DFT results

Stillinger-Weber (force field) run on zinc blende cadmium selenide, +1.5% biaxial strain in the (111) plane finished: volume = 28.3 Å³ per atom; vs measured: unstrained CdSe (P63mc): volume = 28.05 Å³/atom (diffraction)
DFT (PBEsol) run on H4Pb2CuO4Cl2 (P4mm), +2% biaxial strain in the (001) plane finished: net spin moment = 0.08 μB/atom
DFT (PBEsol) run on tetragonal barium iron tantalate (Ba2FeTaO6) (P4/mmm, tetragonal), at 6 GPa finished: electronic density of states near the Fermi level (within about 0.2 eV) = 0.260 states/eV per atom, near-EF spin polarization = -39.88 %, maximum local spin moment = 3.096 μB
DFT (PBE) run on orthorhombic Cu6ZnBi intermetallic (Pmm2, orthorhombic) finished: E_form = 0.09 eV atom⁻¹